{"compound": "skippenite (Bi2Se2Te)", "space_group": "R-3m, No. 166", "system": "+1.2% [0001] uniaxial strain", "method": "GFN1-xTB (tight binding)", "average volume per atom [Å³ per atom]": 27.4, "measured": "unstrained Bi2Se2Te (R-3m): volume 29.43 Å³/atom (diffraction)"}